Q: What does N12 give for a thin film exposing the (110) face of intermetallic Ag3Cu (film thickness ~8 Å, {100}-oriented with respect to the parent cubic axes) (remark: doubtful)?
A: The work function Φ is 3.8 eV.

Q: What does r2SCAN give for a (010) slab of Ag2AsS3 in Imm2, no. 44 (film thickness 17.1 Å)?
A: The density of electronic states g(E) within roughly 0.2 eV on either side of the Fermi level is 0.345 states/eV per atom.

Task: estimate the OFR2 result for Nb2VFe in P4/mmm (remark: doubtful: it includes the strain energy of another functional's geometry).
Answer: mixing enthalpy with respect to P4/mmm Nb3Fe and P4/mmm V3Fe 9.680 meV atom⁻¹

Q: What does r2SCAN+rVV10 give for a (001) slab of intermetallic MnPt3Cu in Cmcm, no. 63 (film thickness 5.8 Å) (remark: not the ground state)?
A: The magnetic moment is 1.0 Bohr magnetons per atom.

Task: estimate the PBEsol result for a neutral O vacancy (site 1 of 8) in HfTi3O8 in Cm (36-atom cell) (remark: doubtful: the moment doesn't fit the electron count, so bands are partly filled on this k-mesh).
Answer: net μ_spin per cell 0.667 Bohr magnetons and largest local magnetic moment (spin contribution) 0.115 Bohr magnetons

Task: estimate the N12-SX result for a (11-20) slab of InAl3P2Sb2 in R3m, no. 160 (film thickness 8.4 Å).
Answer: ionization potential 5.3 eV

Task: estimate the r2SCAN+rVV10 result for WMoSSe2Te in P3m1, no. 156.
Answer: computed highest occupied to lowest unoccupied eigenvalue gap 0.000 eV

Q: What does optB88-vdW give for the neutral H interstitial in titanium iridium germanide (Ti2IrGe2) in P4/mnc, no. 128 (relative to the pure elements, supercell of 40 atoms) (remark: doubtful: it includes the strain energy of another functional's geometry)?
A: The formation enthalpy is 0.1 eV.

Q: What does AM05 give for neutral Ti on the Rh site (site 2 of 3) in intermetallic ScTi4Rh5 in P4/mmm, no. 123 (simulation box of 40 atoms)?
A: The density of electronic states g(E) within roughly 0.4 eV on either side of the Fermi level is 1.007 states/eV per atom.

Q: What does r2SCAN+rVV10 give for the (100) surface of TaNi2Al5 in I4/mmm (9.8 Å film)?
A: The density of electronic states g(E) within roughly 0.2 eV on either side of the Fermi level is 0.325 states/eV per atom.

Task: estimate the HSE06 result for Ba3SrPd2Ag6Ga8 in Fmm2, no. 42.
Answer: V/N 23 Å3/atom

Task: estimate the MS0 result for a thin film exposing the (11-20) face of intermetallic Zr2Zn2GaAl (thickness ~8 Å, Mg replacing the outermost Al atoms).
Answer: work function Φ 4.3 eV

In the lab, undoped ScVO4 (I41/amd) shows an optical gap of 3.49 eV (77 K, lowest band of the luminescence excitation spectrum).
Q: What does HISS+SOC give for a Ta substitutional on vanadium in scandium vanadium oxide (ScVO4) in Cmcm, no. 63 (1/6 substitution)?
A: The computed width of the largest electronic gap close to EF is 5.670 eV and the computed highest occupied to lowest unoccupied eigenvalue gap is 5.670 eV.

Q: What does HISS+SOC give for a (110) slab of cesium zinc indium phosphide (CsZnInP2) in C2/m, no. 12 (film thickness 11.9 Å)?
A: The computed Eg (direct) is 1.615 eV.

Task: estimate the PBEsol result for Li substituting for Pd (site 1 of 4) in Pd9Au2Zn in P4/mmm (1 in 18).
Answer: energy of substitution -0.8 eV

Task: estimate the r2SCAN result for a Lu substitutional on Sn in fluorite-type PtSn2 in Fm-3m, no. 225 (1/16 substitution).
Answer: unit cell dimension a 6.479 angstrom, mean dopant-site bond length (CN = 4) 2.802 angstrom and change in cell volume per atom -0.066 %